Ba4P2ClBr (P2/m) by r²SCAN+D3(BJ)-ATM (remark: doubtful) → directional harmonic mean hole mass ⟨1/m_h*⟩⁻¹ 1.625 m0
CsAlC2S3O3 (P1) by r²SCAN (remark: doubtful) → directional harmonic mean hole mass ⟨1/m_h*⟩⁻¹ 1.232 m0
Y₄AgGa (No. 123) by GGA-PBEsol → bulk resistivity at room temperature 136.8 micro-ohm cm
NaCl-type SnSe by GGA-PBEsol (remark: without LO-TO splitting) → ω_max(Γ) 36 cm^-1
NbW2Si6 (C222) by HSE12s → volume per atom 13.5 Å^3/atom
In4GaNAs4 (I-4) by GGA-PBEsol → lowest zone-centre optic mode frequency (negative when imaginary) 58.43 cm^-1
GaAl2N3 (P-3m1) by DD-r²SCANH → calculated energy band gap 4.88 eV [experiment: GaAl2N3 (alloy, P63mc): band gap = 4.87 eV (film, optical transmittance and reflectance)]
ordered In₀.₅Al₀.₅S₀.₅Te₀.₅ (No. 6), under biaxial strain of +0.5% in the (001) plane by PET-OMAD-S+D3(BJ) (machine-learned potential) → volume per atom 23.7 Å^3/atom
PtZn2Ga (P4/mmm) by HSE (remark: doubtful) → mean Fermi speed 11.94 10⁵ m/s
Zr₂InS₄ (No. 10) by GGA-PBEsol → compression modulus 39 GPa
MgCd2SeSTe (Cm) by DFT-LDA → calculated smallest valence-to-conduction band gap at the same k-point 0.816 eV
Ga₄NAs₃ (No. 25) by r²SCAN+SOC → density of states N(E) averaged over approximately E_F ± 0.2 eV 0.018 states/eV per atom